{"formula": "dhcp Pd", "sg": "P63/mmc", "xc": "MEAM (force field)", "mean atomic volume [Å3/atom]": 15, "experiment": "Pd (Fm-3m): volume 14.75 Å³/atom (diffraction)"}
{"formula": "ZnHgSTe", "sg": "#160", "xc": "Stillinger-Weber (force field)", "K0 [GPa]": 76}
{"formula": "A-type Dy2O3", "xc": "DFT (PBEsol)", "magnetic moment [μ_B/atom]": 2.0}
{"formula": "Ga2PtLi", "sg": "#225", "xc": "DFT (r2SCAN)", "elastic constant C44 [GPa]": 71.50, "Voigt-Reuss-Hill Poisson ratio ν_VRH": 0.359}
{"formula": "SnGeSe4", "sg": "#10", "case": "uniaxial [001] strain of +2%", "xc": "PBE+D3(BJ)", "a-axis lattice constant [Å]": 5.856, "unit-cell edge length b [Å]": 3.708, "c lattice constant [Å]": 6.595, "mass density [g/cm3]": 5.883, "nearest-neighbor distance averaged over all atoms [Å]": 2.629, "shortest Ge nearest-neighbour distance [Å]": 2.602}
{"formula": "ScInO3", "sg": "#146", "xc": "MACE-MPA-0 (machine-learned potential)", "mean atomic volume [Å3/atom]": 13}
{"formula": "W2NbTa", "sg": "#47", "xc": "rSCAN", "computed electronic band gap [eV]": 0.0}
{"formula": "WLi8O6", "sg": "#148", "case": "+1.5% (0001) biaxial strain", "xc": "DFT (PBEsol)", "mean atomic volume [Å3/atom]": 9}
{"formula": "Na3MnCPO7", "sg": "P21/m", "xc": "DFT (PBEsol)", "a-axis lattice constant [Å]": 5.145, "unit-cell edge length b [Å]": 6.738, "c lattice constant [Å]": 8.984, "mass density [g/cm3]": 2.974, "nearest-neighbor distance averaged over all atoms [Å]": 1.695, "cell angle beta (conventional cell) [°]": 90.30, "experiment": "a = 8.986, b = 6.736, c = 5.16 Å (300 K, powder X-ray diffraction, on the paper's own axes), density 2.9 g/cm³ (sidorenkite)"}
{"formula": "TlSe-type GaInSe2", "sg": "#140", "xc": "mBJ", "computed electronic band gap [eV]": 0.2}
{"formula": "Bi2Sb2S3Se3", "sg": "#160", "case": "external pressure of 4 GPa", "xc": "HSE03", "computed direct gap Eg,dir [eV]": 0.331}
{"formula": "HfVSi2", "sg": "#11", "xc": "vdW-DF-cx", "density of states N(E) averaged over approximately EF ± 0.2 eV [states/eV per atom]": 0.579}
{"formula": "MoW3Se8", "sg": "#25", "xc": "HSE06@PBE", "computed direct gap Eg,dir [eV]": 1.545}
{"formula": "In2NiO4", "sg": "#139", "xc": "DFT (r2SCAN)", "remark": "doubtful: two programs disagree under PBEsol", "c lattice constant [Å]": 11.35, "average distance from the In site to its first coordination shell [Å]": 2.040}
{"formula": "ZrMn3Rb2F12", "sg": "#166", "xc": "PBE+U", "mean atomic volume [Å3/atom]": 19}
{"formula": "Sn2NiCu2Ag3", "sg": "#25", "case": "-1.5% (010) biaxial strain", "xc": "DFT (PBEsol)", "remark": "doubtful", "energy difference ΔE with respect to the unstrained lattice [meV/atom]": 3.899}
{"formula": "orthorhombic SiS2", "xc": "PBE+D3(BJ)", "a-axis lattice constant [Å]": 5.407, "unit-cell edge length b [Å]": 9.564, "c lattice constant [Å]": 5.527, "mass density [g/cm3]": 2.143, "nearest-neighbor distance averaged over all atoms [Å]": 2.142, "shortest Si nearest-neighbour distance [Å]": 2.142, "experiment": "a = 5.564 Å (structure determination, on the paper's own axes), density 2020 kg/m³, or 2.02 g/cm³ (298 K)"}
{"formula": "SnPbCs2I6", "sg": "#26", "case": "-0.75% (001) biaxial strain", "xc": "PET-OMAD-S+D3(BJ) (machine-learned potential)", "mean atomic volume [Å3/atom]": 39}
{"formula": "SbNi6AsO12", "sg": "#216", "xc": "PBE+U", "heat of formation [eV per atom]": -1.3}
{"formula": "SnGe3SSe3", "sg": "R3m", "xc": "DFT (r2SCAN)", "me* [m0]": 0.43}
{"formula": "2H-NbTe2", "sg": "P63/mmc", "xc": "rev-vdW-DF2", "density of states N(E) averaged over approximately EF ± 0.2 eV [states/eV per atom]": 1.044}
{"formula": "WHfTe8", "sg": "#89", "case": "-2.25% (001) biaxial strain", "xc": "DFT (PBEsol)", "computed electronic band gap [eV]": 0.0}
{"formula": "YKS2", "sg": "#166", "case": "external pressure of 2 GPa", "xc": "CHGNet 0.3.0+D3(BJ) (machine-learned potential)", "min. optical phonon freq. at Γ (imag. as negative) [1/cm]": 99.39}
{"formula": "LaFe3Si2", "sg": "P6/mmm", "xc": "DFT (PBEsol)", "mean atomic volume [Å3/atom]": 14}
{"formula": "Ga2In3ScP6", "sg": "#8", "xc": "PET-OMAD-S+D3(BJ) (machine-learned potential)", "Hill shear modulus [GPa]": 24.04, "Young's modulus (Voigt–Reuss–Hill average) [GPa]": 64.88, "Voigt-Reuss-Hill Poisson ratio ν_VRH": 0.349, "aggregate compressional wave velocity VP [km s⁻¹]": 4.907, "transverse acoustic velocity vT in polycrystalline form [km s⁻¹]": 2.361, "Debye temperature from elastic wave velocities [K]": 278.2}
{"formula": "orthorhombic MoGe2", "xc": "DFT (r2SCAN)", "density of states N(E) averaged over approximately EF ± 0.4 eV [states/eV per atom]": 0.123}
{"formula": "PbNaSi", "sg": "#194", "xc": "PET-MAD-S 1.6 (machine-learned potential)", "mean atomic volume [Å3/atom]": 24}
{"formula": "Sn3Sr", "sg": "#221", "case": "fixed SrPb3 cell", "xc": "PBE+D3(BJ)", "remark": "doubtful", "density of states N(E) averaged over approximately EF ± 0.2 eV [states/eV per atom]": 0.400, "average band velocity magnitude at EF [10⁵ m/s]": 4.683}
{"formula": "AlCoFe2", "sg": "#123", "xc": "revTPSS", "magnetic moment [μ_B/atom]": 1.5}
{"formula": "Ti4VZr3Si8", "sg": "#25", "xc": "revPBE", "density of states N(E) averaged over approximately EF ± 0.4 eV [states/eV per atom]": 0.596}
{"formula": "Cd3Se2Te", "sg": "#156", "case": "uniaxial [0001] strain of +1.5%", "xc": "DFT (PBEsol)", "mean atomic volume [Å3/atom]": 30}
{"formula": "L12 Pd3Ti", "case": "fixed TiZn3 cell", "xc": "DFT (r2SCAN)", "average band velocity magnitude at EF [10⁵ m/s]": 2.694}